DFT results

Task: estimate the DFT (r2SCAN) result for Al2GeS (space group I-42d) (temperature: 600, carriers: holes, doping: 19).
Answer: AMSET p-type PF_best/PF_worst at 600 K and the optimal doping for the best axis 1.4, ZT_max (p-type, T = 600 K, κph assumed) 1.08, deformation potential E_def of the valence band 0.8 eV, ε∞ used in AMSET 8.9, relative permittivity εr (static, AMSET input) 12.2 and effective polar optical phonon energy 47 meV

Task: estimate the DFT (r2SCAN) result for CaLa2Cu6 (space group P6/mmm).
Answer: average volume per atom 20.3 Å^3/atom

Q: What does TASK give for trigonal Mg₂In₂S₅ (space group P3̄m1, trigonal)?
A: The calculated Eg^dir − Eg (TASK) is 0.00 eV.

Task: estimate the DFT (r2SCAN) result for tetragonal CaP₂ (space group I4₁22, tetragonal).
Answer: average volume per atom 28.4 Å^3/atom

Q: What does AMSET (on r2SCAN's bands) give for monoclinic BiScO₄ (space group P2/c, monoclinic)?
A: The photodiode electron mobility μn is 119.1 cm²/Vs and the hole drift mobility in the photodiode is 6.8 cm²/Vs.

Task: estimate the Boltzmann equation in r2SCAN+U result for triclinic MgTa₄VO₁₂ (space group P1, triclinic) (remark: without scattering by spins).
Answer: r2SCAN+U Boltzmann-transport phonon thermal conductivity anisotropy factor (highest/lowest direction) at T = 300 K 1.51, lowest directional κL at 300 K (r2SCAN+U, phonon BTE) 6.44 W/m·K and average lattice thermal conductivity at 300 K from the Boltzmann transport equation with r2SCAN+U 8.15 W/m·K

Q: What does HSE06+D3 give for orthorhombic CCl₂F₂ (space group Fdd2, orthorhombic)?
A: The average volume per atom is 20.6 Å^3/atom.

Task: estimate the DFT (r2SCAN) result for the (11-20) surface of La2(CN2)3 (space group R-3c).
Answer: surface formation energy 0.53 J m-2

Q: What does DFT (r2SCAN) give for the hexagonal WAl₅(112̄2) surface (space group P6₃22, hexagonal)?
A: The surface formation energy is 1.71 J m-2.

Task: estimate the DFT (r2SCAN) result for trigonal Sr₃Pd₂Zn₂P₄ (space group P3̄m1, trigonal).
Answer: shear modulus 41 GPa and tensile modulus 104 GPa

Task: estimate the r2SCAN+U result for Zn2Mo3O8 (space group P63mc).
Answer: B0 191 GPa

Task: estimate the Boltzmann equation in r2SCAN+rVV10 result for rhombohedral CdGa₄Sb₄S (space group R3m, rhombohedral).
Answer: r2SCAN BTE coherent share of κ_lat at 300 K 0.68 %, r2SCAN Boltzmann-transport lattice thermal conductivity anisotropy (highest/lowest direction) at 300 K 1.52, smallest principal value of the lattice thermal conductivity tensor at 300 K from the Boltzmann transport equation with r²SCAN 9.44 W/m·K, average phonon linewidth-to-frequency ratio at 300 K from the Boltzmann transport equation with r2SCAN 0.85 % and average lattice thermal conductivity at 300 K (r2SCAN+rVV10) 12.7 W/m·K

Task: estimate the DFT (r2SCAN) result for tetragonal Ti₂NbPd (space group P4/mmm, tetragonal).
Answer: shear modulus 53 GPa and tensile modulus 141 GPa

Task: estimate the r2SCANh result for AgScS2 (space group R3m).
Answer: magnetic moment per atom 0.00 μ_B/atom

Q: What does DFT (r2SCAN) give for the (211) surface of BaAg2F4 (space group I41/a)?
A: The ionization potential (IP) is 5.23 eV.

Task: estimate the DFT (r2SCAN) result for the monoclinic InAl₂P₃(331̄) surface (space group Cc, monoclinic).
Answer: surface formation energy 0.93 J m-2

Task: estimate the DFT (r2SCAN) result for V2Ga5 (space group P4/mbm).
Answer: ΔHf -0.30 eV atom⁻¹
Measurements on V2Ga5 (P4/mbm) find a formation enthalpy of -116 kJ/mol (powder, 298 K, direct synthesis calorimetry).

Q: What does DFT (r2SCAN) give for tetragonal Cu₂S?
A: The shear modulus is 32 GPa and the tensile modulus is 87 GPa.

Q: What does DFT (r2SCAN) give for tetragonal Ga₂SiS (space group I4̄2d, tetragonal)?
A: The r2SCAN electronic dielectric constant is 10.21.

Q: What does r2SCAN+rVV10 give for BiGaO3 (space group Pcca)?
A: The ΔHf is -1.73 eV atom⁻¹.

Q: What does DFT (r2SCAN) give for Cu2MgSiSe4 (space group Pmn21)?
A: The D_calc is 4.69 g/cc, the energy above the convex hull of competing phases is 13 meV per atom and the cohesive energy (E_coh) is 3.68 eV atom⁻¹.
As measured, it has a density of 4.676 g/cm³ (orthorhombic, single crystal, calculated from X-ray cell).

Q: What does DFT (r2SCAN) give for orthorhombic Zr₄SiN₂ (space group Cmcm, orthorhombic)?
A: The 300 K resistivity of 8-nm-wide square nanowires from r2SCAN, corrected for spin-orbit interaction where applicable is 56.5 micro-ohm cm, the τ_Drude (300 K, r2SCAN, SOC-corrected where applicable) is 8.7 fs, the ρph(77 K) from Ziman's formula (r2SCAN, with any SOC correction) is 7.38 micro-ohm cm, the r²SCAN intraband plasma frequency with spin-orbit coupling correction, if any is 2.88 eV, the relative temperature coefficient of the electron-phonon resistivity, d(ln ρ)/dT, at 300 K is 0.407 % per K and the resistivity anisotropy ρ_max/ρ_min (r2SCAN, with any spin-orbit correction) is 2.80.

Q: What does DFT (r2SCAN) give for CdV2O6 (space group Pbcn)?
A: The magnetic moment per atom is 0.00 μ_B/atom.

Q: What does r2SCAN, from the Fermi surface give for rhombohedral Y₂GeS (space group R3̄m, rhombohedral)?
A: The average plasma frequency ωp is 2.41 eV.